DFT results

Crystal, Space group, System, expt., Theory, Remark, Result
Zn₂LaSrSi₂, P3̄m1, +2.25% biaxial strain in the (0001) plane, -, hybrid DFT (HSE06), -, calculated bandgap energy 0.0 eV
SnMg₂SiN₄, I4̄, -, -, evGW@r2SCAN, -, calculated bandgap energy 4.0 eV
Al3GaO4, C2, -, -, DFT (r2SCAN), doubtful, conduction-band effective mass 0.87 m₀
Fe2Al3Sn, Fd-3m, -, -, hybrid DFT (HSE06), -, enthalpy of formation 0.4 eV atom⁻¹
Cu₂Pb₂PBi₃, C2, -, -, SOGGA, doubtful: it includes the strain energy of another functional's geometry, enthalpy of formation 0.3 eV atom⁻¹
FeMn₂Nb, P4/mmm, on the lattice of NbRu2Fe, -, WC, -, electronic DOS in a window of about ±0.2 eV centered on the Fermi energy 1.412 states/eV per atom; mean carrier speed at the Fermi energy 2.372 10⁵ m/s; spin polarization near E_F 19.57 %; maximum local spin moment 2.248 μ_B
Al₅Sb₃Se₃, Pmm2, +1.6% uniaxial strain along [010], -, r2SCAN+D4, -, m_h* (harmonic average over directions) 0.286 m₀
Hg₃CdTe₄, Pmn2₁, -1.5% biaxial strain in the (001) plane, -, M06-SX, -, calculated bandgap energy 0.5 eV
AuAgPt₃, Cm, R3m order, -, DFT-PBEsol, -, electronic DOS in a window of about ±0.4 eV centered on the Fermi energy 0.892 states/eV per atom; ΔE vs. Cm order 11.80 meV per atom
Xe, Im-3m, at 2 GPa, Xe (Fm-3m) at ambient pressure: band gap = 9.28 eV (experimental value quoted from Haensel et al.), rVV10, -, calculated lowest direct band-gap energy E_dir 5.926 eV
GeS₂, P2₁/c, -, GeS2 (I-42d): volume = 22.88 Å³/atom (diffraction), DFT (r2SCAN), -, average volume per atom 25 Å³/atom
Cu₂Ca₂PAs, P6̄m2, -, -, OFR2, -, average volume per atom 19 Å³/atom
ZrHfAg₂Y₂S₈, C2/m, -, -, DFT (r2SCAN), -, m_h* (harmonic average over directions) 0.441 m₀
Mo4IrRhNi2, P4/mmm, -, -, hybrid DFT (HSE06), -, single-crystal elastic constant C33 447.3 GPa; single-crystal elastic constant C44 159.7 GPa; Voigt-Reuss-Hill Poisson ratio ν_VRH 0.308; isotropic aggregate V_P 6.206 km/s; polycrystalline transverse sound velocity 3.270 km/s; Debye characteristic temperature from elastic data 456.0 K
HgEu, Pm3̄m, started as Pnma, -, mBEEF, -, calculated bandgap energy 0.0 eV
In7GaSe4S4, P3m1, at 0.5 GPa, -, HSE06+D3, -, cell length a 3.900 Å; lattice parameter c 33.22 Å; mass per unit volume 5.000 g/cc; average distance from each atom to its closest neighbor 2.553 Å; distance from selenium to the closest atom in its first coordination shell 2.606 Å; longest Se bond length in the first coordination shell 2.610 Å
CoV₃, Pm3̄n, +2% uniaxial strain along [110], -, HSE03, -, calculated bandgap energy 0.0 eV
ScPS₄, P1̄, "-2.25% biaxial strain in the (001) plane, other dimensions held", -, rMS-RPBEl, -, calculated lowest direct band-gap energy E_dir 2.162 eV
Cu2ZnTiS4, Pmn21, -, -, hybrid DFT (HSE06), -, mass per unit volume 3.981 g/cc; average distance from each atom to its closest neighbor 2.292 Å; cell length a 7.560 Å; b-axis lattice constant 6.512 Å; lattice parameter c 6.246 Å; average of the 4 shortest interatomic distances from the Ti site 2.275 Å
MnFe3Co2Pt4, Pmm2, on the lattice of MnFe3Co2Ni4, -, HSE03, -, net magnetization 1.8 μB per atom
δ-Al₃Pd₂, -, -2% uniaxial strain along [1-100], "unstrained Al3Pd2 (P-3m1): density = 6.132 g/cm³ (X-ray); unstrained Al3Pd2 (hexagonal, P-3m1): a = 4.216, c = 5.166 Å (X-ray diffraction)", DFT (r2SCAN), -, cell length a 4.163 Å; lattice parameter c 5.178 Å; mass per unit volume 6.195 g/cc; average distance from each atom to its closest neighbor 2.524 Å; distance from aluminum to the closest atom in its first coordination shell 2.524 Å; longest Al bond length in the first coordination shell 3.060 Å
GaAlIn₂Se₆, R3m, +0.75% uniaxial strain along [11-20], -, PET-MAD-S 1.6+D3(BJ) (machine-learned potential), -, "E_strain 0.334 meV per atom; σ (uniaxial, tension positive) 0.576 GPa"
CSe2, P42/mnm, started as P41212, -, DFT (LDA), -, enthalpy of formation 0.9 eV atom⁻¹
Zn₂CaO₃, I4̄m2, -, -, MACE-MPA-0 (machine-learned potential), -, average volume per atom 14 Å³/atom